DFT results

Calculations on ScYSe3 (P21/m) (on the lattice of ScBiSe3) with r2SCAN50 yield a calculated energy band gap of 4.50 eV.

With HSE06, we obtain for Ba2SiGeO6 (Fm-3m) a calculated energy band gap of 1.81 eV.

With r2SCAN, we obtain for CaSn2 (P-3m1) a compression modulus of 41 GPa.

Calculations on La4Pb3SiO4 (I4mm) with r2SCAN yield an E_f of -2.26 eV/atom.

Calculations on Mg3CoMn6O16 (P3m1) with PBEsol (remark: not the ground state) yield a conduction-band effective mass of 2.19 m_e.

With PBEsol, we obtain for ZnPd2In (Fm-3m) a frequency of the lowest Γ-point optical mode (negative values denote imaginary frequencies) of 116.6 cm-1.

Calculations on MnWPt10 (C2/m) with HSE06 (remark: not the ground state; doubtful) yield an E_f of -0.36 eV/atom.

With PET-MAD-S 1.6 (machine-learned potential), we obtain for MgCdSi2P4 (I-4) (-2.4% biaxial strain in the (001) plane) a frequency of the lowest Γ-point optical mode (negative values denote imaginary frequencies) of 87.92 cm-1.

Calculations on In2GaBSb2P2 (Pmm2) with r2SCAN-L (remark: doubtful: it includes the strain energy of another functional's geometry) yield an E_f of 0.01 eV/atom.

With PBEsol, we obtain for Ti3Al (I4/mmm) (on the lattice of Ti3In) a density of electronic states g(E) within roughly 0.2 eV on either side of the Fermi level of 1.109 states/eV per atom, an average v_F of 2.020 10⁵ m/s, a free-carrier plasma energy averaged over all directions of 3.112 eV, a basal-plane Drude plasma energy ħω_p of 3.523 eV, a product of resistivity and electron mean free path, averaged over directions of 13.44 10⁻¹⁶ Ω m² and an in-plane ρ_0 × λ (⊥ c) of 10.64 10⁻¹⁶ Ω m².

Calculations on Mg4Au4GaSn3 (P-43m) (on the lattice of Mg4Au4Al3Ga) with PBEsol (remark: without LO-TO splitting) yield a top zone-centre optical mode of 280 cm-1.

With r2SCAN, we obtain for PbCdSe2 (P-4m2) an E_f of -0.58 eV/atom.

With r2SCAN, we obtain for BaAl2S4 (I422) a volume of 25.7 Å3/atom.

With CHGNet 0.3.0 (machine-learned potential), we obtain for LuScV2O8 (I-4m2) a frequency of the lowest Γ-point optical mode (negative values denote imaginary frequencies) of 83.25 cm-1.

With PBEsol, we obtain for In6N3PAs2 (P31m) a frequency of the lowest Γ-point optical mode (negative values denote imaginary frequencies) of 50.26 cm-1.

Calculations on Ta2Nb4Mo3W3 (Cm) with SevenNet-l3i5 (machine-learned potential) yield a volume of 17.1 Å3/atom.

Calculations on AlB4N5 (I-4) (at 2 GPa) with BEEF-vdW yield a calculated smallest direct gap of 4.945 eV.

With PBEsol, we obtain for K2CaCl4 (C2/m) a volume of 28.3 Å3/atom.

Calculations on Cu2ZnPbTe4 (I-42m) with HSE06 yield a calculated energy band gap of 0.00 eV.

Calculations on In2AsN (P4/mmm) with PBEsol yield a volume of 18.0 Å3/atom.

With HSE06, we obtain for Mg2Cd2Hg2TeS5 (C2) (-3% uniaxial strain along [010]) a frequency of the lowest Γ-point optical mode (negative values denote imaginary frequencies) of 24.07 cm-1.

Calculations on Sr3MgN (Pm-3m) with optB88-vdW yield a volume of 30.5 Å3/atom.

With PET-OMat-S (machine-learned potential), we obtain for MgSbS2Br (C2/m) a compression modulus of 29 GPa.

Calculations on Al3GaC2O2 (Fmm2) (+0.8% uniaxial strain along [010]) with LDA yield an energy difference ΔE with respect to the unstrained lattice of 0.510 meV per atom and a uniaxial stress (tension positive) of 1.833 GPa.

With SevenNet-l3i5 (machine-learned potential), we obtain for Zr3BN (R-3) (remark: without LO-TO splitting) a top zone-centre optical mode of 523 cm-1.

With HSE06, we obtain for Cs3NaMoWO8 (P3m1) (+0.5% biaxial strain in the (0001) plane) a calculated smallest direct gap of 6.247 eV.

With PET-OMAD-S (machine-learned potential), we obtain for InAl3SbAs3 (P3m1) a volume of 25.7 Å3/atom.

With PBEsol, we obtain for BaLaTe2 (P4/mmm) a volume of 36.4 Å3/atom.

Calculations on Al5P3BiSb (R3m) (+3.6% shear strain between [1-100] and [0001]) with r2SCAN yield a frequency of the lowest Γ-point optical mode (negative values denote imaginary frequencies) of 35.18 cm-1.

Calculations on BaCaNi (P21/m) (-1% uniaxial strain along [100]) with PBEsol (remark: without LO-TO splitting) yield a top zone-centre optical mode of 183 cm-1.

Calculations on TiPtGe (P63mc) with HSE06 yield a second-order elastic constant C33 of 168.7 GPa, a second-order elastic constant C44 of 60.09 GPa, a Poisson's ratio (Hill) of 0.325, a longitudinal sound velocity v_l (polycrystalline) of 4.680 km s⁻¹, a polycrystalline shear wave velocity of 2.383 km s⁻¹ and a Θ_D (elastic) of 315.1 K.

When LuNiSb (F-43m) at ambient pressure is measured, the thermal conductivity is 5.9 W/(m K) (polycrystal, 300 K, less the electrons' part, laser flash). Calculations on MgAgAs-type LuNiSb (at 4 GPa) with PET-OMAD-S (machine-learned potential) yield a lattice thermal conductivity (κ_xx + κ_yy + κ_zz)/3 at 300 K of 10.25 W m⁻¹ K⁻¹ and a directionally averaged lattice thermal conductivity at 300 K without isotope scattering of 10.32 W m⁻¹ K⁻¹.